Formula  Symmetry  Case  Theory  Computed E_g^dir [eV]  measured
MgZr2O5 (magnesium zirconium oxide)  Cmcm  -  HSE06@PBE  6.590  -
PbSb2Te4  R-3m  nanosheet, 1 ML  DFT-LDA  1.025  -
Cs2O (cesium oxide)  R-3m  (11-20) face, 8.5 Å thick film  HSE06@PBE  1.904  bulk Cs2O (R-3m): smallest direct gap 2.2 eV (powder, 4.2 K, optical absorption)
geikielite (MgTiO3)  -  (0001) face, 13.9 Å thick film  r2SCAN+rVV10  4.034  bulk MgTiO3 (geikielite, R-3): band gap 3.7 eV
Sn2GeSeTe2  P3m1  (11-20) face, 4.3 Å thick film  HSE06@PBE  1.474  -
Al2CO  P-6m2  (11-20) face, 5.2 Å thick film  HSEsol  3.434  -
CuPt-ordered In0.5Al0.5P  R3m  -  HSE06@PBE  2.392  In0.5Al0.5P (zincblende random alloy, F-43m): smallest direct gap 2.6 eV (film, low-temperature optical absorption)
K2PtH4 (potassium platinum hydride)  I4/mmm  (100) face, 11.4 Å thick film  GGA-PBEsol  2.606  -
demicheleite-(I) (BiSI)  -  (010) face, 8.3 Å thick film  GGA-PBEsol  1.964  bulk BiSI (Pnma): smallest direct gap 1.63 eV (room-temperature photoluminescence peak)
ordered W0.5Mo0.5S1.75Se0.25  Pm  nanosheet, thickness of 2 layers  PBE0@PBE  2.665  -
cubic BAs  F-43m  (110) face, 10.1 Å thick film  PBE0@PBE  3.119  bulk BAs (zinc blende, F-43m): smallest direct gap 4.12 eV (300 K, spectroscopic ellipsometry)
wurtzite AlP  P63mc  -  GGA-PBEsol  2.329  AlP (zincblende, F-43m): smallest direct gap 3.63 eV (at zone centre, extrapolated to 0 K)